Mn2PBr in P3m1, #156 by GGA-PBEsol -> magnetic moment 0.04 μB per atom
NaTiNBr in R3m, +2% biaxial strain in the (11-20) plane, other dimensions held by GGA-PBE -> magnetic moment 0.24 μB per atom
HfWN2 in Pmm2 by PET-MAD-S 1.6 (machine-learned potential) -> volume 10.8 Å³ per atom
ordered W0.5Mo0.5Se2 in P-6m2, #187 by GGA-PBEsol -> computed band gap 0.87 eV; vs observed: W0.5Mo0.5Se2 (monolayer, P63/mmc): optical gap = 1.63 eV (monolayer, 12 K, photoluminescence)
Ta2TiN3 in P-6, #174 by PET-OMat-S (machine-learned potential) -> formation energy -1.31 eV per atom
carbon in R-3m, #166 by r2SCAN+rVV10 -> volume 8.9 Å³ per atom; vs observed: C (Fd-3m): volume = 5.67 Å³/atom (283 K, diffraction)
Pb2AlNbO6 in P4/mmm, #123, (110) in-plane biaxial strain of +3.6% by GGA-PBEsol -> volume 12.7 Å³ per atom
Cu2SnBi in P-6m2, #187 by RPBE -> volume 21.5 Å³ per atom
tungsten ditelluride, nanosheet by HSE -> computed smallest direct gap 1.495 eV
ordered WS0.75Se1.25 in P3m1, #156, (0001) in-plane biaxial strain of -2% by r2SCAN+D3(BJ) -> electron effective mass 0.47 electron masses
Ti6AlSiC4 in P-6m2 by GGA-PBEsol (remark: doubtful: the average over energy may be far from the value at the Fermi level itself, and can even change the other way) -> density of states within about 0.4 eV of the Fermi level 0.312 states/eV per atom
Pb3HfSn2O9 in Cmmm, #65 by r²SCAN -> formation energy -2.01 eV per atom
hcp gold in P63/mmc, #194 by EAM (force field) -> volume 17.0 Å³ per atom; vs observed: volume = 17.77 Å³/atom (diffraction)
Mg2ZnO3 in P-3m1, #164, -2.4% (0001) biaxial strain, out-of-plane dimension fixed by GGA-PBEsol (remark: without LO-TO splitting) -> highest zone-center phonon 651 cm⁻¹
GaBAsP in R3m, +1.5% uniaxial strain along [1-100], other dimensions held by HSE06@PBE -> computed band gap 1.35 eV
NaVS2 in P-3m1, #164 by MACE-MPA-0 (machine-learned potential) -> volume 18.0 Å³ per atom; vs observed: NaVS2 (R3m): volume = 16.98 Å³/atom (diffraction)
ordered Hf0.5Zr0.5O2 in Pmmn, #59, (001) in-plane biaxial strain of -1.6% by HSE06@PBE -> computed band gap 6.37 eV
In2Sb2SeSTe4 in Imm2, #44 by PET-OMat-S (machine-learned potential) -> lowest optical phonon at the zone centre (negative if imaginary) -60.86 cm⁻¹
YAl3O6 in R3, #146 by MACE-MPA-0 (machine-learned potential) -> volume 9.9 Å³ per atom
CuGaBr4, nanosheet by HSE -> computed smallest direct gap 1.916 eV
rock-salt SnP in Fm-3m by GGA-PBEsol (remark: without LO-TO splitting) -> highest zone-center phonon 140 cm⁻¹
BaCaTi2O6 in P4/mmm, #123, (110) in-plane biaxial strain of +1.5% by r²SCAN -> volume 12.4 Å³ per atom
Mn6AgZnN2 in P4/mmm, +3% uniaxial strain along [110], other dimensions held by RPBE -> magnetic moment 1.24 μB per atom
Cs2AgSbCl6 double perovskite in Fm-3m, -1% biaxial strain in the (110) plane by GGA-PBEsol -> mean electronic relative permittivity 4.888, long-wavelength refractive index (mean over directions) 2.211